Simulation summary

- Rb2KAu3Bi2 (R-3m, No. 166), P = 3 GPa: DFT (r2SCAN) calculated minimum direct band gap 1.093 eV
- W3S2Se4 (P3m1, No. 156): r²SCAN+rVV10 (remark: doubtful) density of states N(E) averaged over approximately E_F ± 0.2 eV 0.350 states/eV per atom
- Rh2Ni3 (Immm, No. 71), biaxial ε_∥ = -0.5%, (100) plane: SevenNet-l3i5 (machine-learned potential) lowest ω_opt(Γ) (< 0 if imaginary) 90.80 cm⁻¹
- HfTiTaPd (P4mm, No. 99): DFT (PBEsol) compression modulus 162 GPa
- MgY2Co2 (Immm, No. 71), P = 1.5 GPa: DFT (r2SCAN) a-axis lattice constant 4.195 Å, lattice parameter b 5.613 Å, c lattice constant 8.166 Å, ρ_calc 5.527 g cm⁻³, average nearest-neighbor distance ⟨d_NN⟩ 2.584 Å, avg. NN distance at the Co site (10 neighbors) 2.856 Å
- Zr4BN3 (Pm-3m, No. 221): DFT (r2SCAN) cell volume per atom 12.6 Å3/atom
- osmium diselenide (Pa-3, No. 205): DFT (r2SCAN) ρ_calc 10.81 g cm⁻³, average nearest-neighbor distance ⟨d_NN⟩ 2.486 Å, a-axis lattice constant 5.980 Å, avg. distance from Os to its 6 NNs 2.486 Å [experiment: a = 5.945 Å (pyrite type)]
- cubic perovskite magnesium metatitanate: DFT (r2SCAN) cell volume per atom 11.0 Å3/atom [experiment: MgTiO3 (R-3): volume 10.25 Å³/atom (diffraction)]
- MgSnSe2 (R-3m, No. 166): DFT (r2SCAN) cell volume per atom 24.2 Å3/atom
- BaSr2Ca2Te5 (C2/m): AM05 (remark: doubtful: it includes the strain energy of another functional's geometry) mixing energy relative to BaCa4Te5 and BaSr4Te5 in the C2/m structure 6.902 meV per atom
- Sc3PdO (I4/mcm): DFT (LDA) (remark: doubtful: it includes the strain energy of another functional's geometry) ΔE_f -1.79 eV/atom
- ScPt6Zn (P4/mmm): DFT (PBEsol) cell volume per atom 15.0 Å3/atom
- Hf2ZrIr6Pt3 (C2/m, No. 12), biaxial ε_∥ = +0.75%, (001) plane: DFT (PBEsol) lowest ω_opt(Γ) (< 0 if imaginary) 89.87 cm⁻¹
- Ta3NbN4O4 (Cm): DFT (r2SCAN) cell volume per atom 13.5 Å3/atom
- Sc6Sb2PS3 (C2/m): PET-OMAD-S (machine-learned potential) G_VRH 48.66 GPa, Young's modulus (Voigt–Reuss–Hill average) 122.5 GPa, ν_H 0.259, isotropic aggregate V_P 5.758 km s⁻¹, transverse elastic wave velocity in the polycrystal 3.286 km s⁻¹, elastic Debye temperature θ_D 402.8 K
- Ca2BiSb2 (Immm, No. 71), biaxial ε_∥ = +1.2%, (100) plane: rMS-RPBEl density of states N(E) averaged over approximately E_F ± 0.2 eV 0.421 states/eV per atom, elastic strain energy 1.695 meV per atom, direction-averaged in-plane stress σ_ip (positive for tension) 0.665 GPa
- ordered Hf0.2Zr0.8 (Immm, No. 71), biaxial ε_∥ = -1%, (010) plane: DFT (r2SCAN) cell volume per atom 22.6 Å3/atom
- LaNbS4 (P2/c, No. 13): OFR2 ΔE_f -1.58 eV/atom
- K2AuBr3Cl (Amm2, No. 38): r²SCAN+SOC ΔE_f -1.35 eV/atom
- IrPd (R-3m): DFT (LDA) density of states N(E) averaged over approximately E_F ± 0.2 eV 1.295 states/eV per atom, mean Fermi speed 4.577 10⁵ m/s, isotropically averaged Drude plasma energy 8.060 eV, basal-plane Drude plasma energy ħω_p 7.944 eV, ħω_p,c 8.287 eV, directionally averaged resistivity–mean free path product 4.491 10⁻¹⁶ Ω m²
- AuNO3 (R3c, No. 161), lattice parameters set to AgNO3 values: DFT (PBEsol) average nearest-neighbor distance ⟨d_NN⟩ 1.489 Å, avg. NN distance at the Au site (6 neighbors) 2.465 Å
- PbGeO4 (P21/c): DFT (r2SCAN) (remark: doubtful: the cell and its end members may not have kept one structure) mixing energy relative to PbO2 and GeO2 in the Pa-3 structure -2.222 meV per atom
- ordered TiPtSn0.25Si0.75 (P-43m, No. 215): DFT (r2SCAN) calculated band gap E_g 1.06 eV
- RbBe2F5 (C2): DFT (r2SCAN) lowest ω_opt(Γ) (< 0 if imaginary) 56.74 cm⁻¹, mean clamped-ion dielectric constant 1.840, orientationally averaged refractive index in the long-wavelength limit 1.357 [experiment: RbBe2F5 (phase not stated): refractive index 1.332 (mean index)]